beta-TeI (C2/m) was studied in HSE06, where its theoretical direct band gap equals 1.62 eV. Measurements on TeI (α, P-1) find a band gap of 1.3 eV (single crystal, electrical conductivity vs temperature).
monoclinic AgI₃ (C2, #5) was studied in HSE06, where its theoretical direct band gap equals 1.52 eV.
Within HSE06, orthorhombic Na₃Sm₂B₃O₉ (Ama2, #40) (remark: 4f levels left out) is found to have a theoretical direct band gap of 5.63 eV.
orthorhombic HgTeO₃ (Pnma, #62) was studied in HSE06, where its theoretical direct band gap equals 3.88 eV.
Within HSE06, α-TeO₂ (P4₁2₁2, #92) is found to have a theoretical direct band gap of 4.20 eV, a calculated density of 5.75 g/cc and a formation energy with respect to competing phases of 12 meV/atom. As measured, it has a smallest direct gap of 3.79 eV (alpha-TeO2 (paratellurite), powder, diffuse reflectance spectroscopy) and a density of 6.017 g/cm³ (paratellurite, calculated from X-ray cell).
rhombohedral SnLi₃Sb₃Te₇ (R3, #146) was studied in HSE06, where its theoretical direct band gap equals 0.85 eV.
tetragonal CuLaOTe (P4/nmm, #129) was studied in HSE06, where its theoretical direct band gap equals 2.21 eV. Measurements on it find a band gap of 2.4 eV (powder, optical measurement).
cubic perovskite CaKCl₃ was studied in HSE06, where its theoretical direct band gap equals 6.35 eV, its calculated density equals 1.98 g/cc and its formation energy with respect to competing phases equals 49 meV/atom. Experimentally, CaKCl3 (chlorocalcite (orthorhombic), Pnma) has a density of 2.16 g/cm³.